Li6MgF8 [Fm-3m], -1% biaxial strain in the (110) plane by HSE06@PBE -> calculated minimum direct band gap 10.82 eV
trigonal Sn3Ge3Si2 [P3m1], at p = 6 GPa by PBEsol -> calculated VBM–CBM gap 0.00 eV
Ta2AsP [Imm2], -0.5% biaxial strain in the (001) plane by PBE -> volume 16.7 Å³/atom
rhombohedral In2PSb [R3m], at p = 3 GPa by PBE -> volume 29.8 Å³/atom
orthorhombic Ga5AlP6 [C222], biaxially strained by +2.4% in the (001) plane, cell otherwise fixed by r2SCAN -> effective mass of electrons 0.32 m_e
Rb5Cl3Br2 [Immm], +0.5% biaxial strain in the (001) plane by MACE-MPA-0 (machine-learned potential) -> strain energy E_s 0.125 meV per atom, mean in-plane stress (negative in compression) 0.102 GPa
HfVSe2Te2, sheet, -1% uniaxial strain along a shortest lattice vector by PBE (remark: doubtful) -> workfunction 5.15 eV
MgGeN2 [P3m1] by PBEsol -> bulk modulus B 139 GPa
γ-GaSe [R3m], -1.5% biaxial strain in the (0001) plane by HSE06@PBE -> calculated minimum direct band gap 1.849 eV [observed: unstrained GaSe (R3m): band gap 2.0 eV]
hexagonal Si3P4 [P63/m] by PBE -> ΔE_f 0.08 eV atom⁻¹
orthorhombic CdZn2S2Te [Imm2], lattice fixed to that of MgZn2S2Te by PBE -> mean distance to the closest neighbouring atom 2.446 Å, ⟨d⟩ from the Cd site to its 4 NNs 2.660 Å
h-WO3 [P6/mmm] by WC -> calculated VBM–CBM gap 0.63 eV [observed: WO3 (hexagonal, P6/mmm): optical gap 3.17 eV (nanostructure, hydrothermal nanosheet film grown with 20% ethanol, UV-Vis Tauc plot)]
trigonal Ni2PBr [P3m1], lattice fixed to that of Ni2PCl by PBE -> magnetic moment per atom 0.20 μ_B/atom
hexagonal MoSeTe [P63mc] by GW (G0W0 from LDA) (remark: doubtful) -> calculated VBM–CBM gap 0.79 eV
monoclinic YNbO4 [P21], under biaxial strain of -0.8% in the (100) plane by MACE-MPA-0 (machine-learned potential) -> strain energy E_s 1.433 meV per atom, mean in-plane stress (negative in compression) -2.299 GPa
monoclinic Cu2H2OS [Pm] by PBE (remark: doubtful) -> c-axis length 4.354 Å, angle between the a and c axes of the conventional cell 90.87 deg